PbSnCa4O8 in P2/m, (100) biaxial strain, ε = -2%; DFT-r2SCAN (remark: doubtful); directional harmonic mean hole mass ⟨1/mh*⟩⁻¹: 1.925 mₑ
Mg6S5Se in P3m1; PET-MAD-S 1.6 (machine-learned potential); atomic volume: 23 Å³/atom
Ag2Cr3BiO8 in R-3m; DFT-r2SCAN; largest single-site spin moment (m_max): 2.750 μ_B
Al3IrRu4Ti2 in P4mm, (001) biaxial strain, ε = -1.6%; DFT-PBEsol; out-of-plane strain normal to (001): 1.252 %
Ni3CoSi8 in C2/m, ε_[010] = +1.5%, uniaxial; DFT (LDA); N(E) within ~0.4 eV of EF: 0.200 states/eV per atom
GaInCu2O4 in P-3m1; r²SCAN+rVV10 (remark: doubtful); directional harmonic mean hole mass ⟨1/mh*⟩⁻¹: 3.211 mₑ
SnSSe, sheet; HSEsol; calculated direct band gap: 1.279 eV
Al4B3P7 in Cm, +1% biaxial strain in the (001) plane; PET-OMAD-S+D3(BJ) (machine-learned potential); atomic volume: 16 Å³/atom
TiSiO4 (titanium orthosilicate) in P63, under 12 GPa; DFT-PBE; calculated band gap: 4.4 eV
AlLuLa2O6 in R-3; DFT-PBEsol; formation energy per atom: -3.4 eV per atom
HfGeSn3S5Se5 in P3m1; PET-OMat-S+D3(BJ) (machine-learned potential); G_VRH: 18.17 GPa; E_VRH: 46.63 GPa; elastic modulus C11: 114.9 GPa; elastic modulus C12: 40.69 GPa; elastic modulus C13: 17.93 GPa; elastic modulus C33: 27.45 GPa
ScTaC2 in Imma; PET-OMAD-S (machine-learned potential); formation energy per atom: -0.7 eV per atom
half-Heusler NiHfSi; DFT-r2SCAN; formation energy per atom: -0.9 eV per atom
BiVO4 (bismuth vanadate) in Cmmm; PET-MAD-S 1.6 (machine-learned potential); lowest zone-center optical phonon frequency (negative if imaginary): -433.2 cm^-1
Co3NiSi8 in Pm-3m, -4.5% biaxial strain in the (110) plane; PET-OMAD-S (machine-learned potential); atomic volume: 12 Å³/atom
Ga2In3P3As2 in Imm2; HSE06@PBE; calculated direct band gap: 0.765 eV
CrMo3N4 in P-3m1; DFT-r2SCAN; formation energy per atom: -0.5 eV per atom
NbV2TiO8 in Pmmm; DFT-PBEsol; calculated band gap: 0.0 eV
MoP (molybdenum phosphide) in P-6m2, (0001) biaxial strain, ε = -1.5%; DFT-PBEsol; atomic volume: 14 Å³/atom [experiment: unstrained MoP (P-6m2): volume 14.35 Å³/atom (diffraction)]
Sc3In2N5 in R-3m; DFT (LDA); calculated band gap: 0.6 eV
GaTe (gallium telluride), sheet; r²SCAN+D3(BJ); electron affinity χ: 3.7 eV
Cu3PSe4 (copper selenophosphate) in Pmn21, (100) biaxial strain, ε = +0.5%; DFT-PBEsol; calculated band gap: 0.0 eV [experiment: unstrained Cu3PSe4 (Pmn21): band gap 1.35 eV (optical band gap)]
Zn9Cd in Amm2, +1.5% biaxial strain in (001), no Poisson relaxation; DFT-PBEsol (remark: doubtful); E_strain: 3.251 meV atom⁻¹
AlZnLiF6 in P312; HSE06@PBE; calculated direct band gap: 8.575 eV